DFT results

compound, space group, case, functional, remark, result, measured
Au2GeO3, P212121, -, DFT-r2SCAN, -, "density-of-states mass of the electrons 1.43 mₑ; density-of-states mass of the holes 4.13 mₑ; electrons' least distance to the next band, among the states near their edge 0.00 eV; electron mass in the lightest direction 0.48 mₑ; electron mass in the heaviest direction 5.14 mₑ; distance from the electrons' edge to the other spin's 0.00 eV", -
BaLu2Te4 (barium lutetium telluride), Pnma, -, r2SCAN+rVV10, -, shear modulus 26 GPa; Young's modulus 65 GPa, -
pyrite-type ruthenium dioxide, -, -, DFT-r2SCAN, -, density 7.76 g/cm³; energy above competing phases 74 meV/atom; cohesive energy 5.11 eV/atom; states at Fermi level 0.41 per eV per atom, "RuO2 (P42/mnm): cohesive energy 5.02 eV per atom (heats of formation); RuO2 (tetragonal, P42/mnm): density 7.05 g/cm³ (298 K)"
MgCdSe2, P-4m2, -, "the study of doping limits (r2SCAN, against HSE06's band edges)", -, n-type doping limit below the conduction-band bottom -0.57 eV; p-type doping limit above the valence-band top 0.15 eV, -
LiGe3SbTe5, R3m, -, DFT-HSE06, -, energy of formation -0.22 eV per atom, -
Ce2CuGe3, P-6m2, -, r2SCAN+rVV10, -, energy of formation -0.68 eV per atom, -
InSb3Se6, P2_1/m, (001) facet, r2SCAN+rVV10, -, surface energy 0.21 J/m², -
Cu3BeS4 (copper beryllium sulfide), I-42m, -, DFT-r2SCAN, -, volume 16.5 Å³ per atom, -
BaAl2Si2 (barium aluminum silicide), P-3m1, -, DFT-r2SCAN, -, volume 24.2 Å³ per atom, "BaAl2Si2 (Pnma): volume 23.16 Å³/atom (298 K, diffraction)"
LuIn7Si8O28, C2, non-spin-polarized, r2SCANh, -, volume 12.0 Å³ per atom, -
vysotskite (palladium sulfide), -, -, RPBE, +3.20 eV and +2.84 eV on other faces, adsorption energy of C by RPBE 3.12 eV, -
NaDySe2 (sodium dysprosium selenide), R-3m, -, r2SCAN+rVV10, -, bulk modulus 45 GPa, -
intermetallic LaAl5, P6/mmm, -, r2SCAN+rVV10, -, elongation of the equilibrium shape 1.01; flatness of the equilibrium shape 1; share of the equilibrium shape on its main form of face 25 %; mean surface energy of the equilibrium shape 1.10 J/m²; formation energy of a 5 nm particle -0.116 eV per atom; sphericity of the equilibrium shape 0.97, -
orthorhombic CaMoO3, -, "bands: r2scan, kelvin: 600", "r2SCAN+DMFT on the frontier bands at 600 K, paramagnetic", -, paramagnet's gap by DMFT on the frontier bands 0.0 eV, -
CuV2O6, P-1, -, DFT-HSE06, the magnetic order is undecided, net moment 0.11 μB per atom, -
intermetallic SrCuGa, P2_13, -, r2SCAN+rVV10, -, bulk modulus 54 GPa, -
triclinic silver dimolybdate, -, -, DFT-r2SCAN, -, volume 13.6 Å³ per atom, volume 13.36 Å³/atom (diffraction)
Cu2InAlSe4, I-4, -, HSEsol, -, calculated least direct gap 1.50 eV; calculated band gap with spin-orbit coupling 1.43 eV; density 5.38 g/cm³; energy above competing phases 3 meV/atom, -
intermetallic Mg17GaAl11, Cm, B interstitial (B_{i}), DFT-r2SCAN, -, binding energy of one added B atom -0.95 eV; volume that one added B atom takes up 3.9 Å³; change of the cell's net moment with one B atom added 0.00 μB, -
intermetallic Co5Al6, P-3m1, -, DFT-r2SCAN, -, energy of formation -0.45 eV per atom, -
K2NaAlAs2 (potassium sodium aluminum arsenide), Ibam, (010) facet, the study of adsorption in HSE06+D4 (starting from r2SCAN+rVV10's structures), -, adsorption energy of C by HSE06+D4 5.37 eV, -
intermetallic LaHgGa, P-6m2, (11-22) facet, DFT-r2SCAN, -, surface energy 0.81 J/m², -
Mg2Zr2Ti, I4/mmm, (001) surface, DFT-r2SCAN, "on (001), next to Mg", barrier to splitting gaseous CH4 in r2SCAN 1.71 eV; transition-state energy for splitting CH4 in r2SCAN 1.71 eV, -
intermetallic GdNi2Al3, P6/mmm, (21-30) facet, DFT-r2SCAN, -, surface energy 1.73 J/m², -